Calculations on HfZr2TiSi3Ge (Pm) with DFT-LDA (remark: doubtful: it includes the strain energy of another functional's geometry) yield a formation energy from the elements of -0.88 eV/atom.

When FeTe2 (Pnnm) is measured, the formation enthalpy is -17.3 kcal/mol (ε, 298 K). Calculations on marcasite FeTe<sub>2</sub> with r2SCAN meta-GGA (remark: doubtful: it includes the strain energy of another functional's geometry) yield a formation energy from the elements of -0.07 eV/atom.

With DFT (PBE), we obtain for AsNb<sub>2</sub>P (Imm2, #44) (remark: doubtful: it includes the strain energy of another functional's geometry) a formation energy from the elements of -0.82 eV/atom.

When BP (F-43m) is measured, the formation enthalpy is -27.6 kcal/mol, or -0.598 eV/atom (cubic, 298 K). With SCAN, we obtain for zinc-blende BP (F-43m) (remark: doubtful: it includes the strain energy of another functional's geometry) a formation energy from the elements of -0.51 eV/atom.

In experiments on O5Ta2 (phase not stated), the formation enthalpy is -2090.9 kJ/mol (298 K). Calculations on O<sub>5</sub>Ta<sub>2</sub> (Cmmm, #65) with RPBE (remark: doubtful: it includes the strain energy of another functional's geometry) yield a formation energy from the elements of -2.69 eV/atom.

With MACE-MPA-0 (machine-learned potential), we obtain for BiGaTe<sub>3</sub> (C2/m, #12) a formation energy from the elements of -0.07 eV/atom.

Calculations on Heusler Ru<sub>2</sub>SnTi (Fm-3m, #225) with DFT (PBEsol) yield a formation energy from the elements of -0.59 eV/atom.

Calculations on BCa<sub>2</sub>Si<sub>3</sub> (R32, #155) with PET-MAD-S 1.6 (machine-learned potential) yield a formation energy from the elements of -0.34 eV/atom.

With SevenNet-0 (machine-learned potential), we obtain for 1T-PtSSe (remark: doubtful: it includes the strain energy of another functional's geometry) a formation energy from the elements of -0.31 eV/atom.

With PET-OMat-S+D3(BJ) (machine-learned potential), we obtain for Br<sub>3</sub>I<sub>3</sub>Mg<sub>2</sub>Pb (Pm, #6) a formation energy from the elements of -1.37 eV/atom.

Calculations on Ge<sub>2</sub>Mn<sub>6</sub>Si<sub>3</sub>SnY (P-6m2, #187) with MACE-MPA-0 (machine-learned potential) yield a formation energy from the elements of -0.32 eV/atom.

In experiments on LiNbO3 (R3c), the formation enthalpy is -1342 kJ/mol (rhombohedral, powder, 298 K, oxide melt solution calorimetry with thermochemical cycle). Calculations on ferroelectric LiNbO<sub>3</sub> (R3c, #161) with MACE-MPA-0+D3(BJ) (machine-learned potential) yield a formation energy from the elements of -2.68 eV/atom.

Calculations on CoRuTa<sub>2</sub> (P4/mmm, #123) with PBE+rVV10L (remark: not the ground state; doubtful: it includes the strain energy of another functional's geometry) yield a formation energy from the elements of -0.20 eV/atom.

Calculations on Al<sub>3</sub>C<sub>3</sub>In (P-6m2, #187) with DFT (PBEsol) yield a formation energy from the elements of 0.32 eV/atom.

Calculations on O<sub>3</sub>Ru<sub>2</sub> (C2/c, #15) with MACE-MPA-0 (machine-learned potential) yield a formation energy from the elements of -0.89 eV/atom.

In experiments on CHf (Fm-3m), the formation enthalpy is -230.1 kJ/mol (298 K). Calculations on NaCl-type CHf with WC (remark: doubtful: it includes the strain energy of another functional's geometry) yield a formation energy from the elements of -1.03 eV/atom.

Experiment gives NSc (Fm-3m) a formation enthalpy of -284.5 kJ/mol (single crystal, 298 K). With LAK, we obtain for layered hexagonal NSc (remark: doubtful: it includes the strain energy of another functional's geometry) a formation energy from the elements of -2.00 eV/atom.

With r2SCAN meta-GGA, we obtain for Ba2Sr2HfNbTi2O12 (#115) a formation energy from the elements of -3.39 eV/atom.

Calculations on CSTl<sub>2</sub>V (P-6m2, #187) with r2SCAN meta-GGA yield a formation energy from the elements of 0.13 eV/atom.

Calculations on a sheet of Sb2Se2Te (R3m) (1 layer) with PET-OMAD-S+D3(BJ) (machine-learned potential) yield a formation energy from the elements of -0.09 eV/atom.

With MACE-MPA-0+D3(BJ) (machine-learned potential), we obtain for OSSn (Pna2<sub>1</sub>, #33) (remark: doubtful: it relaxed to a cell whose proportions differ from the given one's by over 8%) a formation energy from the elements of -0.97 eV/atom.

With PET-OMAD-S (machine-learned potential), we obtain for C<sub>4</sub>GeSi<sub>5</sub> (Cm, #8) a formation energy from the elements of 0.50 eV/atom.

With AM05, we obtain for BC<sub>2</sub>Hg<sub>3</sub>Ru<sub>9</sub> (P-3m1, #164) (remark: doubtful: it includes the strain energy of another functional's geometry) a formation energy from the elements of 0.18 eV/atom.

With MACE-MPA-0 (machine-learned potential), we obtain for Nb2AlC MAX phase (P63/mmc) a formation energy from the elements of -0.57 eV/atom.